Computed values

Calculations on GaAl4N2P3 (I-4m2) ((001) biaxial strain, ε = -1.6%) with PBEsol yield a lowest zone-center optical phonon frequency (negative if imaginary) of 84.21 cm^-1.
With MACE-MPA-0 (machine-learned potential), we obtain for Y2CoPtB (yttrium cobalt platinum boride) (P4/mmm) ((110) plane strained biaxially by +3%, remaining dimensions unchanged) (remark: without LO-TO splitting) a highest-frequency Γ mode without LO–TO splitting of 601 cm^-1.
Calculations on B3AlN2As2 (Cm) with r2SCAN yield a heat of formation of -0.26 eV per atom.
Calculations on Zn4S2SeTe (Pm) with WC (remark: doubtful: it includes the strain energy of another functional's geometry) yield a heat of formation of -0.65 eV per atom.
Calculations on Th4N4BrCl3 (I4mm) with r2SCAN yield an εs of 22.7.
Calculations on Sr4SiGeO8 (F222) (sheared by +1.5% between the [100] and [001] axes) with r2SCAN yield a calculated Eg (direct) of 4.435 eV.
With PET-OMat-S (machine-learned potential), we obtain for Pt2PdGe (platinum palladium germanide) (Fmmm) a heat of formation of -0.37 eV per atom.
Calculations on intermetallic PdRh3Co6 (Amm2) with BEEF-vdW yield a density of electronic states g(E) within roughly 0.4 eV on either side of the Fermi level of 1.297 states/eV per atom, a spin polarization ratio near the Fermi energy of -32.19 % and a largest single-site spin moment (m_max) of 1.770 Bohr magnetons.
Calculations on Cd4Hg2S3TeSe2 (Cm) with LDA (remark: doubtful: it includes the strain energy of another functional's geometry) yield an E_mix (ref. Cd4Hg2S3Te3 and Cd4Hg2S3Se3, both Cm) of 8.168 meV/atom.
Calculations on Zr2SnS2Se4 (P3m1) with r2SCAN+D3(BJ) yield an average electron effective mass of 0.48 mₑ.
Calculations on intermetallic Sr3CaCu2 (P4/mmm) with PBEsol (remark: without LO-TO splitting) yield a highest-frequency Γ mode without LO–TO splitting of 135 cm^-1.
With r2SCAN+D3(BJ), we obtain for CaSn2Se3 (Immm) (remark: doubtful: it includes the strain energy of another functional's geometry) a heat of formation of -1.05 eV per atom.
Calculations on MnSiO3 (Pmma) with B1WC (remark: not the ground state) yield a magnetic moment of 1.00 Bohr magnetons per atom.
With PET-OMat-S (machine-learned potential), we obtain for intermetallic LiCa3Ru2Ga6 (R3m) a polycrystalline transverse sound velocity of 2.580 km s⁻¹ and a Debye characteristic temperature from elastic data of 322.2 K.
With PBEsol, we obtain for KS (potassium sulfide) (P63/mmc) a calculated band-gap energy of 1.52 eV.
With PBEsol, we obtain for intermetallic NiCu (C2/m) a cell volume per atom of 10.8 Å3/atom.
Calculations on NiAs2 (nickel arsenide) (C2/c) with r2SCAN (remark: doubtful) yield a hole eff. mass (directional harmonic avg.) of 0.758 mₑ.
Calculations on BaZn2GeAs (I4mm) with SevenNet-0 (machine-learned potential) (remark: without LO-TO splitting) yield a highest-frequency Γ mode without LO–TO splitting of 169 cm^-1.
Calculations on NaNiTiS4 (sodium nickel titanium sulfide) (Cm) (external pressure of 2.5 GPa) with PBEsol yield a cell volume per atom of 17.7 Å3/atom.
With PBEsol, we obtain for 4H-ZnS a cell volume per atom of 19.2 Å3/atom. Experiment gives it a volume of 19.81 Å³/atom (4-layer polytype, diffraction).
Calculations on Ti3N2 (R3m) with PET-MAD-S 1.6 (machine-learned potential) yield a heat of formation of -1.65 eV per atom.
With PBEsol, we obtain for intermetallic TaNb3 (P2/m) a ρ(300 K) of 18.8 μΩ cm.
Calculations on WMo (R3) with PBEsol yield a ρ(300 K) of 17.9 μΩ cm.
Calculations on WNbGe2Si2 (Cm) with WC (remark: doubtful: it includes the strain energy of another functional's geometry) yield a heat of formation of -0.31 eV per atom.